Computed values

| Formula | Space group | System | Functional | Result | experiment |
|---|---|---|---|---|---|
| MgCNi3 | Pm-3m, #221 | - | PBE | lattice parameter a 3.820 Å; mass per unit volume 6.329 g/cm^3; ⟨dNN⟩ 2.068 Å; minimum first-shell distance around Ni 1.910 Å; maximum distance from Ni to its first-shell neighbors 1.910 Å | a = 3.812 Å (powder) |
| LaLuF6 | P2/m | +0.8% uniaxial strain along [010] | PBE | lattice parameter a 4.483 Å; lattice constant b 4.082 Å; lattice parameter c 6.988 Å; mass per unit volume 5.556 g/cm^3; ⟨dNN⟩ 2.272 Å; minimum first-shell distance around La 2.242 Å | - |
| Al4Cl7 | R-3m, #166 | at 4 gigapascals | r2SCAN | lattice parameter a 6.569 Å; lattice parameter c 40.43 Å; mass per unit volume 2.348 g/cm^3; ⟨dNN⟩ 2.341 Å; Al-site bond distance averaged over the first neighbor shell 2.612 Å | - |
| SiGe | P3m1 | -1% uniaxial strain along [1-100] | LDA | lattice parameter a 3.849 Å; lattice parameter c 19.23 Å; mass per unit volume 4.040 g/cm^3; ⟨dNN⟩ 2.364 Å; minimum first-shell distance around Ge 2.365 Å; maximum distance from Ge to its first-shell neighbors 2.442 Å | - |
| Cr3AlB6O15 | R3, #146 | - | PBE+U | lattice parameter a 11.96 Å; lattice parameter c 6.632 Å | - |
| CoPtSi2 | Pm | at 12 GPa | PBEsol | lattice parameter a 5.180 Å; lattice constant b 3.325 Å; lattice parameter c 11.56 Å; mass per unit volume 10.35 g/cm^3; ⟨dNN⟩ 2.272 Å; minimum first-shell distance around Pt 2.363 Å | - |
| RuAl2 | I4/mmm, #139 | -0.5% isotropic strain within the (001) plane | PBEsol | lattice parameter a 3.111 Å; lattice parameter c 8.464 Å; mass per unit volume 6.284 g/cm^3; ⟨dNN⟩ 2.579 Å; minimum first-shell distance around Ru 2.579 Å; maximum distance from Ru to its first-shell neighbors 3.111 Å | unstrained RuAl2 (Fddd): density 6.206 g/cm³ (X-ray) |
| MoNbO4 | Cmmm, #65 | at 4 gigapascals | PBE | lattice parameter a 6.991 Å; lattice constant b 6.956 Å; lattice parameter c 2.813 Å; mass per unit volume 6.139 g/cm^3; ⟨dNN⟩ 1.997 Å; average of the 6 shortest interatomic distances from the Mo site 2.020 Å | - |
| VTaNbC3 | P3m1 | - | LDA | lattice parameter a 3.071 Å; lattice parameter c 7.438 Å; mass per unit volume 9.864 g/cm^3; ⟨dNN⟩ 2.145 Å | - |
| AgCuPdSn | R3m, #160 | at 12 gigapascals | r2SCAN | lattice parameter a 4.396 Å; lattice parameter c 21.60 Å; mass per unit volume 10.93 g/cm^3; ⟨dNN⟩ 2.603 Å; minimum first-shell distance around Ag 2.546 Å; maximum distance from Ag to its first-shell neighbors 3.297 Å | - |
| KLiNb2O6 | R3, #146 | - | PBE | lattice parameter a 5.647 Å; lattice parameter c 14.23 Å; mass per unit volume 4.157 g/cm^3; ⟨dNN⟩ 1.983 Å | - |
| Cs2LiInBr6 | I4/mmm | - | PBE | lattice parameter a 7.840 Å; lattice parameter c 11.08 Å; mass per unit volume 4.228 g/cm^3; ⟨dNN⟩ 2.972 Å | - |
| In3GaN4 | P3m1 | - | PBEsol | lattice parameter a 3.448 Å; lattice parameter c 11.24 Å; mass per unit volume 6.748 g/cm^3; ⟨dNN⟩ 2.072 Å | - |
| MgZn3O4 | Cm | - | PBE | lattice parameter a 21.79 Å; lattice constant b 3.291 Å; lattice parameter c 5.676 Å; mass per unit volume 4.804 g/cm^3; ⟨dNN⟩ 1.993 Å; lattice parameter β (conventional cell) 105.0 degrees | - |
| orthorhombic PdS2 | Pbca | -0.5% biaxial strain in the (001) plane | rev-vdW-DF2 | lattice parameter a 5.488 Å; lattice constant b 5.563 Å; lattice parameter c 7.452 Å; mass per unit volume 4.979 g/cm^3; ⟨dNN⟩ 2.181 Å; minimum first-shell distance around S 2.104 Å | PdS2 (Pbca): a = 5.46, b = 5.541, c = 7.531 Å (powder, on the paper's own axes); unstrained PdS2 (Pbca): density 4.91 g/cm³ |
| Fe2CoNiB2 | Fmm2 | - | LDA | lattice parameter a 4.094 Å; lattice constant b 6.839 Å; lattice parameter c 7.053 Å; mass per unit volume 8.441 g/cm^3; ⟨dNN⟩ 2.082 Å | - |